DFT results

## pyrochlore Sm2Hf2O7
DFT-HSE06 results
remark: 4f levels left out
calculated least direct gap: 5.22 eV
calculated band gap with spin-orbit coupling: 5.13 eV

## gadolinium titanate pyrochlore
DFT-HSE06 results
calculated least direct gap: 4.49 eV
experimental value: band gap 3.5 eV (cubic pyrochlore)

## orthorhombic Zn2InNS2 (Imm2, #44)
DFT-HSE06 results
calculated least direct gap: 2.00 eV
calculated band gap with spin-orbit coupling: 1.99 eV

## 2H-vanadium ditelluride (P63/mmc, #194)
DFT-HSE06 results
calculated least direct gap: 1.09 eV

## tetragonal Ca4LaBi3O (P4/mmm, #123)
DFT-r2SCAN results
calculated least direct gap: 0.39 eV

## monoclinic LiBaMgGaGeN4 (P2/m, #10)
DFT-HSE06 results
calculated least direct gap: 2.48 eV

## orthorhombic CaMnNCl (Pmmn, #59)
DFT-HSE06 results
calculated least direct gap: 2.13 eV

## triclinic Ti2Po3O10 (P-1, #2)
DFT-HSE06 results
calculated least direct gap: 3.40 eV
calculated band gap with spin-orbit coupling: 2.57 eV
density: 7.47 g/cm³
energy above competing phases: 12 meV/atom

## orthorhombic KCuTe4 (P212121, #19)
DFT-HSE06 results
calculated least direct gap: 1.10 eV
calculated band gap with spin-orbit coupling: 1.04 eV

## tetragonal Cd2AsBr (I-42d, #122)
HSE06+D3 results
calculated least direct gap: 1.48 eV
calculated band gap with spin-orbit coupling: 1.38 eV
density: 5.26 g/cm³
energy above competing phases: 62 meV/atom

## HfSe2S (P21/m)
DFT-HSE06 results
calculated least direct gap: 0.94 eV
calculated band gap with spin-orbit coupling: 0.70 eV

## orthorhombic Ag2Au2SiSe4 (I222, #23)
DFT-HSE06 results
calculated least direct gap: 1.88 eV

## monoclinic Y2Mo4O15 (P21/c, #14)
DFT-HSE06 results
calculated least direct gap: 4.86 eV

## orthorhombic strontium gallate (SrGa2O4) (Pnma, #62)
DFT-HSE06 results
calculated least direct gap: 4.64 eV
calculated band gap with spin-orbit coupling: 4.64 eV
experimental value: SrGa2O4 (phase not stated): optical gap 4.7 eV (optical absorption)

## orthorhombic HfZrON2 (Ibca, #73)
DFT-HSE06 results
calculated least direct gap: 2.98 eV
calculated band gap with spin-orbit coupling: 2.83 eV

## FrNb3O8 (R-3c)
DFT-HSE06 results
calculated least direct gap: 4.22 eV
calculated band gap with spin-orbit coupling: 4.19 eV
density: 4.48 g/cm³
energy above competing phases: 53 meV/atom

## hexagonal PbLuBi3Si3O13 (P63, #173)
DFT-HSE06 results
calculated least direct gap: 5.10 eV

## orthorhombic TcIrSi3 (Pbcn, #60)
DFT-PBEsol results
calculated least direct gap: 0.80 eV

## monoclinic calcium metavanadate (CaV2O6) (C2/m, #12)
DFT-r2SCAN results
calculated least direct gap: 3.23 eV

## monoclinic Te8S (C2, #5)
DFT-HSE06 results
calculated least direct gap: 1.43 eV
density: 5.44 g/cm³
energy above competing phases: 18 meV/atom

## orthorhombic Ca3Hf2O7 (Cmc21, #36)
DFT-HSE06 results
calculated least direct gap: 6.26 eV
density: 6.12 g/cm³
energy above competing phases: 16 meV/atom

## monoclinic Tl5SrTiNbSe8 (Pc, #7)
DFT-HSE06 results
calculated least direct gap: 2.45 eV
calculated band gap with spin-orbit coupling: 2.25 eV

## chalcopyrite cadmium silicon arsenide
DFT-r2SCAN results
calculated least direct gap: 1.09 eV
experimental value: band gap 1.55 eV

## monoclinic Ag2MgF8 (P21/c, #14)
DFT-HSE06 results
calculated least direct gap: 3.56 eV